mBEEF run on Al2Cu4GaInS8 in Amm2, orthorhombic, +2% uniaxial deformation along [100], cell otherwise fixed finished: calculated E_gap = 1.03 eV
LDA run on C2H8N6NiS2 in P21/c, monoclinic, under 1 GPa (remark: doubtful) finished: directionally averaged hole effective mass (harmonic mean) = 5.432 m₀
rMS-RPBEl run on As2BrCa4H in R-3m, rhombohedral finished: calculated E_gap = 1.74 eV
PBEsol+DMFT run on Al3Hf2Ti2 in P6/mmm, hexagonal finished: largest persistent d-electron local moment in the paramagnet = 0.192 Bohr magnetons, largest instantaneous d-shell magnetic moment = 1.635 Bohr magnetons, m*/m_band = 1.147
MACE-MPA-0 (machine-learned potential) run on Ni3PdPt in Imm2, orthorhombic finished: compression modulus = 200 GPa
optB88-vdW run on Hg4MgS5 in P3m1, trigonal, P3m1 atomic arrangement with 10% mixed pairs (remark: doubtful: the gap is so narrow that the bands may be crossed or inverted) finished: calculated E_gap = 0.05 eV
r2SCAN+D3(BJ) run on S2Se4TaW2 in P3m1, trigonal finished: enthalpy of formation = -0.83 eV per atom
r2SCAN run on CrPt3 in I4/mmm, tetragonal, alternating spin-up and spin-down (001) planes (remark: doubtful: it includes the strain energy of another functional's geometry) finished: total energy with respect to the ferromagnetically initialized calculation = -158.2 meV per Cr atom
MACE-MPA-0 (machine-learned potential) run on Al2GeMgO6 in R-3, rhombohedral finished: compression modulus = 139 GPa
r2SCAN run on Si3Y in I4/mmm, tetragonal finished: elastic modulus C33 = 178.4 GPa, elastic modulus C44 = 54.54 GPa, VRH Poisson's ratio = 0.264, speed of sound (longitudinal, polycrystalline) = 6.295 km s⁻¹, speed of sound (shear waves, polycrystal) = 3.566 km s⁻¹, Debye temperature from elastic wave velocities = 453.4 K
HSE06 run on Ba2Ni3Pt in R-3m, rhombohedral, uniaxial strain ε = +1% along [0001] finished: density of electronic states g(E) within roughly 0.2 eV on either side of the Fermi level = 0.123 states/eV per atom, E(ε) − E(0) = 0.488 meV/atom, uniaxial stress σ (positive in tension) = 0.818 GPa
HSE12 run on IrRe3 in Pm-3m, cubic finished: density of electronic states g(E) within roughly 0.2 eV on either side of the Fermi level = 0.459 states/eV per atom, mean carrier speed at the Fermi energy = 8.581 10⁵ m/s
r2SCAN run on MgZn3O4 in Cm finished: enthalpy of formation = -1.98 eV per atom
PBEsol run on AlAsGaSb in Pmc21, orthorhombic finished: polycrystalline shear modulus in the Voigt-Reuss-Hill approximation = 33.46 GPa, VRH Young's modulus = 84.63 GPa, VRH Poisson's ratio = 0.265, empirically predicted hardness H_V = 5.053 GPa, speed of sound (longitudinal, polycrystalline) = 4.703 km s⁻¹, speed of sound (shear waves, polycrystal) = 2.661 km s⁻¹
r2SCAN run on red lead in Pbam, orthorhombic (remark: doubtful: two programs disagree under PBEsol) finished: lattice parameter a = 6.908 angstrom
r2SCAN run on Ir2AgRu4 in Imm2, at 2 GPa finished: average volume per atom = 14.2 Å^3/atom
MVS run on Cu2TaW3 in Cmmm, orthorhombic finished: density of electronic states g(E) within roughly 0.2 eV on either side of the Fermi level = 0.674 states/eV per atom
TPSSh run on Pb3CdSnTe5 in R3m, +1.6% biaxial strain in the (0001) plane finished: calculated lowest direct band-gap energy E_dir = 1.013 eV
r2SCAN+SOC run on Hf5Zn4Al in P4/mmm finished: calculated E_gap = 0.00 eV
WC run on Ru3Ta2Ti2W in P4mm, tetragonal finished: density of electronic states g(E) within roughly 0.2 eV on either side of the Fermi level = 0.485 states/eV per atom
DD-RSH-CAM run on langasite-type Al3Ca3NbO14Si2 finished: calculated lowest direct band-gap energy E_dir = 7.756 eV
r2SCAN+D3(BJ) run on C12H24MnN6O2S4 in P21/c, monoclinic, under 2 GPa finished: lattice parameter a = 10.66 angstrom, cell parameter along the b axis = 6.809 angstrom, unit cell dimension c = 13.46 angstrom, crystal density = 1.695 g cm⁻³, nearest-neighbor distance averaged over all atoms = 1.169 angstrom, shortest S–neighbor distance in the first coordination shell = 1.609 angstrom [experiment: C12H24MnN6O2S4 (P21/c): a = 11.245, b = 7.413, c = 13.846 Å (single crystal, 301 K, single-crystal X-ray diffraction, on the paper's own axes)]
PET-OMAD-S (machine-learned potential) run on MoTa4Te10 in R3m, rhombohedral (remark: doubtful: it includes the strain energy of another functional's geometry) finished: enthalpy of formation = -0.33 eV per atom
HSE06 run on Pb2SnTe4Zn in P4/mmm, tetragonal finished: density of electronic states g(E) within roughly 0.2 eV on either side of the Fermi level = 0.065 states/eV per atom